compound	symmetry	system	method	remark	average volume per atom [Å3/atom]	expt.
CrWVO6 (chromium tungsten vanadium oxide)	P-42_1m	+2.4% biaxial strain in the (001) plane	MACE-MPA-0 (machine-learned potential)	-	12	-
KLiTa2O6	R3	at 6 GPa	PBEsol	-	12	-
In	C2/m	-	PBE	-	28	In (I4/mmm): volume 26.14 Å³/atom (diffraction)
Fe2PdNi intermetallic	P3m1	at 5 GPa	PET-OMat-S (machine-learned potential)	-	12	-
YFe3 intermetallic	R-3m	-	r2SCAN	-	16	-
rutile GeO2	P42/mnm	-	PBE	-	10	volume 9.26 Å³/atom (diffraction)
HfTa3Si4 (hafnium tantalum silicide)	Pmma	-	LDA	-	16	-
LiInO2 (lithium indium oxide)	R-3m	-	PET-OMAD-S (machine-learned potential)	-	11	-
cubic HfO2	-	at 16 GPa	PBE	-	10	HfO2 (Fm-3m) at ambient pressure: volume 11.15 Å³/atom (diffraction)
CdCl2	R-3m	+1.5% uniaxial strain along [1-100]	PBE+D3(BJ)	-	25	unstrained CdCl2 (R-3m): volume 24.94 Å³/atom (diffraction)
ErNi4In intermetallic	F-43m	-	MACE-MPA-0 (machine-learned potential)	-	15	-
TaNbP4	Cm	+1.5% uniaxial strain along [100]	PBE	-	16	-
Bi2RuAlO6 (bismuth ruthenium aluminum oxide)	P4/mmm	at 8 GPa	PBE	-	11	-
A-type Y2O3	P-3m1	-	r2SCAN	-	14	Y2O3 (Ia-3): volume 15.07 Å³/atom (298 K, diffraction)
wurtzite MgTe	P6_3mc	+2% biaxial strain in the (11-20) plane	PBEsol	-	34	unstrained MgTe (P63mc): volume 32.42 Å³/atom (diffraction)
Sn7Si (tin silicide)	P3m1	+0.75% biaxial strain in the (10-10) plane	PET-OMAD-S (machine-learned potential)	-	33	-
TaMoCo6	P4/mmm	-	PBEsol	-	11	-
α-MnS	Fm-3m	-2.4% biaxial strain in the (001) plane	MACE-MPA-0 (machine-learned potential)	not the ground state	16	unstrained MnS (Fm-3m): volume 17.82 Å³/atom (diffraction)
Hf2TiVO8 (hafnium titanium vanadium oxide)	Pm	-	PBEsol	-	18	-
SnSi7C8	R3m	-1% uniaxial strain along [0001]	PET-OMAD-S+D3(BJ) (machine-learned potential)	-	11	-
Fe5Co3PtNi	Amm2	-	PBEsol	-	11	-
B1 KH	-	-	r2SCAN	-	23	volume 23.15 Å³/atom (diffraction)
Sr6PbSnO2	P4/mmm	-	LDA	-	26	-
Hf4CN3	R-3m	+2% uniaxial strain along [0001]	PET-OMat-S (machine-learned potential)	-	12	-
FeNi2O3	P-3m1	-0.8% biaxial strain in the (10-10) plane	SevenNet-l3i5 (machine-learned potential)	not the ground state	10	-
Ba2Sn2O5Te	I422	at 2 GPa	r2SCAN	-	17	-
ZnGeO2	Cmc2_1	-	MACE-MPA-0 (machine-learned potential)	-	13	-
SrPbTi2O6 (strontium lead titanium oxide)	P4/mmm	-1.2% biaxial strain in the (001) plane	PBE	-	12	-
NaLiFe2F6 (sodium lithium iron fluoride)	Amm2	+2% uniaxial strain along [001]	PBEsol	-	11	-
Mn6PtAl2 intermetallic	P-62m	at 10 GPa	SCAN	doubtful	11	-
alpha-quartz SiO2	P3221	at 10 GPa	Tersoff (force field)	-	12	SiO2 (P3121) at ambient pressure: volume 12.56 Å³/atom (diffraction)
In3P2As	Imm2	-	GFN1-xTB (tight binding)	-	27	-